Cs4Ge3S3 [Fmm2, No. 42]
functional: r²SCAN
ΔHf: -0.67 eV per atom

ZrTaGe2Si2 [C2, No. 5]
functional: SevenNet-0 (machine-learned potential)
ΔHf: -0.45 eV per atom

wurtzite BP [P63mc, No. 186]
functional: r²SCAN
remark: doubtful: it includes the strain energy of another functional's geometry
ΔHf: -0.47 eV per atom
expt.: BP (F-43m): formation enthalpy -115.5 kJ/mol (298 K, fluorine combustion calorimetry)

ordered Sc0.4In0.4Ga0.2N [R3m, No. 160]
functional: BLYP
ΔHf: -0.70 eV per atom

MnCo2Ni3 [C2/m, No. 12]
functional: GGA-PBEsol
ΔHf: 0.01 eV per atom

Cd3SeTe2 [P3m1], P3m1 order with 17% unlike pairs
functional: GGA-PBE
ΔHf: -0.49 eV per atom

TiCoGe2 [Pmn21, No. 31]
functional: PET-OMat-S (machine-learned potential)
ΔHf: -0.27 eV per atom

ZrVSiGe [Pmm2, No. 25]
functional: optB86b-vdW
remark: doubtful: it includes the strain energy of another functional's geometry
ΔHf: -0.40 eV per atom

Sb4SSe3I4 [Pm]
functional: LDA
remark: doubtful: it includes the strain energy of another functional's geometry
ΔHf: -0.50 eV per atom

Pb2CGe [Pmn21]
functional: GGA-PBEsol
ΔHf: 0.96 eV per atom

FeCoNiPb [F-43m]
functional: GGA-PBE
ΔHf: 0.33 eV per atom

La5Bi3 [P63/mcm]
functional: AM05
remark: doubtful: it includes the strain energy of another functional's geometry
ΔHf: -0.85 eV per atom